HSE06 predicts that L12 CrPd3 (#221) (under +2.25% shear between [110] and [001]) (remark: not the ground state; without LO-TO splitting) has a highest optical phonon frequency at Γ of 227 cm⁻¹. r2SCAN gives trigonal LaIrPoO6 (#149) a cell volume per atom of 14.7 Å3/atom. PET-OMat-S+D3(BJ) (machine-learned potential) predicts that tetragonal MgGa2SiAs4 (#121) has a cell volume per atom of 23.1 Å3/atom. HISS predicts that monoclinic Hg4Mg2SeTe5 (#8) has an average electron effective mass of 0.08 m_e. HSE06 predicts that tetragonal magnesium gallium silicide MgGa2Si2 (#139) has a cell volume per atom of 18.8 Å3/atom. AK13 gives orthorhombic strontium scandium oxide SrSc2O4 (#63) a calculated VBM–CBM gap of 3.68 eV. SOGGA gives triclinic yttrium copper molybdenum oxide YCuMo2O8 (#2) a cell volume per atom of 12.4 Å3/atom. Measurements on YCuMo2O8 (Pbca) find a volume of 14.91 Å³/atom (diffraction). PET-OMAD-S (machine-learned potential) predicts that rhombohedral Ca2AsI (#166) has a G_VRH of 19.51 GPa, a modulus of elasticity (Hill average) of 48.04 GPa, a C11 of 64.89 GPa, a C12 of 17.84 GPa, a C13 of 15.40 GPa and a C33 of 45.40 GPa. r2SCAN predicts that rhombohedral Cd5SSe3Te (#160) (+2.4% strain applied along the [11-20] axis) (remark: without LO-TO splitting) has a highest optical phonon frequency at Γ of 273 cm⁻¹. MS1 predicts that trigonal zirconium molybdenum aluminum nitride ZrMo2AlN4 (#156) has a density of states within about 0.2 eV of the Fermi energy of 0.404 states/eV per atom. BEEF-vdW gives MgLa4Zn (P4/mmm) a cell volume per atom of 32.1 Å3/atom. PBEsol gives Mn2PtPd (P4/mmm) (remark: not the ground state) a heat of formation of -0.16 eV per atom. PET-OMat-S (machine-learned potential) gives hexagonal intermetallic Rh3Al5 (#187) a lowest optical phonon frequency at Γ (imaginary shown as negative) of 48.44 cm⁻¹. HSE06 gives orthorhombic AlInGa2As3Sb (#38) ((001) in-plane biaxial strain of +4.5%) a calculated E_g^dir of 0.314 eV, an E_strain of 31.24 meV per atom and an average in-plane stress (tensile positive) of 4.057 GPa. PET-OMat-S (machine-learned potential) gives WRh2Ni (I4/mmm) a lowest optical phonon frequency at Γ (imaginary shown as negative) of 137.7 cm⁻¹. SG4 gives monoclinic InGa2As2Sb (#8) a calculated VBM–CBM gap of 0.00 eV. WC predicts that NaCl-type GaTe (uniaxial [111] strain of -3%, laterally clamped) has a calculated VBM–CBM gap of 0.00 eV. Experiment gives unstrained GaTe (C2/m) a band gap of 1.69 eV. HSE06 gives rhombohedral copper selenide Cu3Se2 (#155) a density of states within about 0.4 eV of the Fermi energy of 0.453 states/eV per atom and a maximum zone-centre phonon frequency ω_max of the modelled cell of 205.2 cm⁻¹. PBEsol gives Ca4Nb2S9 (P63/m) a theoretical density of 2.947 g cm⁻³, a mean nearest-neighbor separation of 2.489 Å, a lattice parameter a of 6.708 Å, a lattice constant c of 18.35 Å and a mean distance between the S site and its first-shell neighbors of 2.602 Å. optB88-vdW gives cubic intermetallic LiZrPtGa (#216) (+4.5% biaxial (001) strain at constant perpendicular cell length) an E_strain of 49.71 meV per atom and an average in-plane stress (tensile positive) of 10.11 GPa. HSE06+D3(BJ) gives Hf6Te3Se (Amm2) a cell volume per atom of 22.2 Å3/atom. PBEsol predicts that tetragonal Sr2Mn2OSe2F2 (#139) has a G_VRH of 36.39 GPa, a modulus of elasticity (Hill average) of 92.62 GPa, a largest on-site spin moment of 3.803 μ_B, a ν_VRH of 0.272 and a longitudinal wave velocity of the polycrystalline aggregate of 4.673 km s⁻¹. PBEsol0 gives rhombohedral InAlPSb (#160) (uniaxial [1-100] strain of +2.4%, laterally clamped) a calculated VBM–CBM gap of 0.62 eV. WC predicts that tetragonal niobium cobalt palladium silicide NbCoPdSi2 (#119) (remark: doubtful: it includes the strain energy of another functional's geometry) has a heat of formation of -0.49 eV per atom. MACE-MPA-0 (machine-learned potential) predicts that Hf3V2In (Cmmm) has a heat of formation of 0.03 eV per atom. PBEsol predicts that Pd8TeS (P-4) (-0.8% biaxial strain in the (001) plane) (remark: without LO-TO splitting) has a highest optical phonon frequency at Γ of 292 cm⁻¹. PBEsol gives Y2Ag2Se3S (Cm) (at 2 GPa) a lowest optical phonon frequency at Γ (imaginary shown as negative) of 56.28 cm⁻¹, a mean high-frequency relative permittivity of 8.744 and a mean long-wavelength refractive index of 2.957. rVV10 gives FeC2N2S2 (C2/m) (+1.5% uniaxial strain along [100], other dimensions held) (remark: not the ground state) a lowest optical phonon frequency at Γ (imaginary shown as negative) of 117.2 cm⁻¹. WC predicts that rhombohedral CaLaAsS (#160) has a hole effective mass m_h* harmonically averaged over directions of 0.554 m_e. PBEsol predicts that rhombohedral CdScAsSe (#160) has a bulk modulus B of 55 GPa. PBEsol gives KRbCdZn2Se4 (Cm) an average electron effective mass of 0.18 m_e. HSE06 gives orthorhombic cadmium tin oxide Cd2SnO4 (#55) ((100) in-plane biaxial strain of -2.4%) a calculated VBM–CBM gap of 2.18 eV.